First-principles data

NbRbOI4 (C2) by optB86b-vdW → E_form -1.2 eV/atom
InPd2Y (P63/mmc) by r2SCAN, from the optical spectrum → intraband plasma energy ħω_p 4.84 eV
SrGe2Se3 (Cm) by r2SCAN+rVV10 → atomic volume 26 Å3/atom
In2CuKS4 (I-4m2) by PET-MAD, quasi-harmonic to first order, on a structure that the potential relaxed and DFT didn't → coefficient of linear thermal expansion parallel to c at 300 K (machine learning force field) 12.6 ppm/K
CdAc2Tl2Se5 (P3m1) by DFT (r2SCAN) → net spin moment 0.0 μB/atom
InGaS3 (Ama2) by a calculation of effective masses (r2SCAN on HSE06+D3's structure, without spin-orbit coupling) → smallest principal effective mass of holes 0.60 m₀, hole effective mass in the heaviest direction 3.61 m₀, energy separation between the highest and second-highest valence bands at the VBM k-point 0.70 eV, minimum CB to CB+1 separation ΔE_min around the CBM 0.53 eV, smallest energy separation to the next band among states near the valence band maximum 0.44 eV, magnitude of the exchange splitting of the conduction band edge 0.00 eV
SeIBr2 (Imm2), wavelength: 633, thickness: 10 by DFT (r2SCAN) → absolute reflectance anisotropy between polarizations at 633 nm 68 points
TlBC4N4 (I41/a) by DFT (r2SCAN) → E_form 0.2 eV/atom
TaHg2OF5 (P1) by r2SCAN+rVV10 → calculated band-gap energy 3.5 eV
NASICON-type silver titanium phosphate by r2SCAN+rVV10 → theoretical density 3.52 g/cm³, decomposition energy (negative if stable) -23 meV atom⁻¹, cohesive energy 5.82 eV/atom
Sn2GaBr5 (P21/c) by r2SCAN+rVV10 → theoretical density 4.82 g/cm³, decomposition energy (negative if stable) 41 meV atom⁻¹, cohesive energy 2.91 eV/atom
BeN3Br (P21/c) by DFT (r2SCAN) → atomic volume 17 Å3/atom
LiCaAl3N4 (I41/a) by r2SCAN with independent particles and HSE06's gap → high-frequency dielectric constant ε_∞ in the independent-particle approximation 4.32, Abbe number V_d 28.7, polarization anisotropy of the absorption onset 0.15 eV, absorption coefficient at 589 nm 0.00 per μm
GaSc3O (Pm-3m) by isotropic Eliashberg theory in PBEsol → superconducting critical temperature T_c from the isotropic Eliashberg equations 0.0 K
BaP8 (P-1) by DFT (r2SCAN) → E_form -0.4 eV/atom
Rb3BAs2 (C2/c) by r2SCAN+rVV10 (remark: without LO-TO splitting) → highest optical phonon frequency at Γ 997 cm⁻¹
Al3Ge5Si2As2 (Pmm2) by DFT (r2SCAN) → atomic volume 22 Å3/atom
TlLi3Cl6 (P-31c) by r2SCAN+rVV10 → total (electronic + ionic) dielectric constant 14
Cd2PI (Pmc21) by the Wannier-Mott model (on r2SCAN's masses and permittivity) → effective Bohr radius of the Mott-Wannier exciton 24.5 angstrom, exciton binding energy E_b (Wannier–Mott model) 0.047 eV
lanarkite (monobasic lead sulfate) by r2SCAN+rVV10 → ω_max(Γ) without LO-TO splitting 1092 cm⁻¹, frequency of the most intense Raman mode in the 120–400 cm⁻¹ range 154 cm⁻¹, scattering efficiency S of the strongest band at Raman shifts from 120 to 400 cm⁻¹ 214.6 10⁻⁹ per cm and steradian, Raman efficiency summed over all non-longitudinal modes between 120 and 400 cm⁻¹ 325.5 10⁻⁹ per cm and steradian, area of the most intense Raman band in the 120–400 cm⁻¹ range as a percentage of the full-spectrum area 29 %
ZrIBr (P-6m2) by r2SCAN+rVV10 → E_form -1.2 eV/atom
thallium hexafluoroantimonate (R-3) by DD-r2SCANH with spin-orbit coupling → calculated band-gap energy 7.6 eV
Li4Sr3Mg13P4 (P4/nmm) by DFT (r2SCAN) → calculated band-gap energy 0.0 eV
γ-sodium molybdate, element: Na by PBEsol, harmonic → PBEsol frequency of the lowest zone-center optical mode (imaginary given as negative) 22 cm⁻¹, PBEsol maximum zone-center phonon frequency without the nonanalytic term 902 cm⁻¹, lowest cell-doubling zone-boundary phonon frequency from PBEsol (imaginary frequencies given as negative) 30 cm⁻¹, largest imaginary phonon frequency from PBEsol (shown as negative, 0 if none) 0 cm⁻¹, maximum phonon frequency (PBEsol) 906 cm⁻¹, PBEsol mean phonon frequency ⟨ω⟩ 317 cm⁻¹ [measured: Na2MoO4 (cubic spinel, Fd-3m): highest zone-centre phonon 888 cm⁻¹ (powder, 300 K, Raman spectroscopy)]
Cs4N9Br (Im-3), window: 120 400 by DFT-PBEsol → frequency of the most intense Raman mode in the 120–400 cm⁻¹ range 122 cm⁻¹, scattering efficiency S of the strongest band at Raman shifts from 120 to 400 cm⁻¹ 1349.6 10⁻⁹ per cm and steradian, Raman efficiency summed over all non-longitudinal modes between 120 and 400 cm⁻¹ 1408.8 10⁻⁹ per cm and steradian, area of the most intense Raman band in the 120–400 cm⁻¹ range as a percentage of the full-spectrum area 91 %, ω_max(Γ) without LO-TO splitting 2085 cm⁻¹
AgK4Cl5 (I4) by r2SCAN+rVV10 → net spin moment 0.0 μB/atom
CuYBaS3 (Cmcm) by DFT (r2SCAN) → atomic volume 23 Å3/atom
LuAu2 (I4/mmm) by linear response in r2SCAN → e-ph coupling parameter λ from the r²SCAN meta-GGA 0.18
TcLiN2 (I-42d) by DFT (r2SCAN) → theoretical density 4.58 g/cm³, decomposition energy (negative if stable) 250 meV atom⁻¹, cohesive energy 4.69 eV/atom, total density of states (TDOS) at E_F 0.28 per eV per atom
ThLa2CaAs4 (P4/mmm) by DFT (r2SCAN) → atomic volume 28 Å3/atom
Pd6CsB2 (P-31m) by DFT (r2SCAN) → net transport spin polarization along the majority-spin direction 0.0 %, minimum plasma frequency over all directions 2.07 eV, largest plasma energy ħω_p along any direction 5.75 eV, resistivity–mean free path product 17.1 10⁻¹⁶ Ω m², (ρλ)_min (best transport axis) 12.2 10⁻¹⁶ Ω m², ρλ along the worst axis 83.0 10⁻¹⁶ Ω m²
BeSrAsP (P21/m) by hybrid DFT (HSE06) → calculated band-gap energy 0.0 eV